## GeHf$_{2}$N$_{4}$ (#11)
PBEsol results
lowest optical phonon at the zone centre (negative if imaginary): 60.28 cm⁻¹

## PbSnO$_{3}$ (#99), lattice fixed to that of PbTiO$_{3}$
LDA results
lowest optical phonon at the zone centre (negative if imaginary): 41.68 cm⁻¹
mean electronic relative permittivity: 5.836
long-wavelength refractive index (mean over directions): 2.416
birefringence (extraordinary less ordinary index): -0.069

## AuCo$_{3}$In$_{4}$ (#156)
MACE-MPA-0 (machine-learned potential) results
lowest optical phonon at the zone centre (negative if imaginary): 22.14 cm⁻¹

## BaPbHf$_{2}$O$_{6}$ (#123)
PBEsol results
lowest optical phonon at the zone centre (negative if imaginary): -95.39 cm⁻¹

## Ag$_{4}$CuNiSn$_{2}$ (#25)
MACE-MPA-0 (machine-learned potential) results
lowest optical phonon at the zone centre (negative if imaginary): 34.89 cm⁻¹

## MnPtNi$_{2}$ (#47)
MACE-MPA-0 (machine-learned potential) results
lowest optical phonon at the zone centre (negative if imaginary): 106.1 cm⁻¹

## chalcopyrite MgSiP$_{2}$, biaxially strained by +3% in the (001) plane, cell otherwise fixed
PBE results
lowest optical phonon at the zone centre (negative if imaginary): 132.4 cm⁻¹
mean electronic relative permittivity: 8.767
long-wavelength refractive index (mean over directions): 2.961
experimental value: unstrained MgSiP2 (I-42d): electronic permittivity = 7.423 (single crystal, in the basal plane, ellipsometry)

## ordered Sn$_{0.2}$Si$_{0.8}$C (#156), biaxially strained by +1.6% in the (0001) plane, cell otherwise fixed
GFN1-xTB (tight binding) results
lowest optical phonon at the zone centre (negative if imaginary): 88.22 cm⁻¹

## cubic BaCl$_{2}$
PBE results
lowest optical phonon at the zone centre (negative if imaginary): 116.1 cm⁻¹
mean electronic relative permittivity: 2.880

## LiBeAs (#129), [100] axis strained uniaxially by -2%
PET-OMat-S (machine-learned potential) results
lowest optical phonon at the zone centre (negative if imaginary): 119.0 cm⁻¹

## Ca$_{3}$ZnF$_{8}$ (#65)
PET-MAD-S 1.6 (machine-learned potential) results
lowest optical phonon at the zone centre (negative if imaginary): -72.12 cm⁻¹

## ordered Ga$_{0.6}$In$_{0.4}$P (#160)
PET-OMAD-S (machine-learned potential) results
lowest optical phonon at the zone centre (negative if imaginary): 40.16 cm⁻¹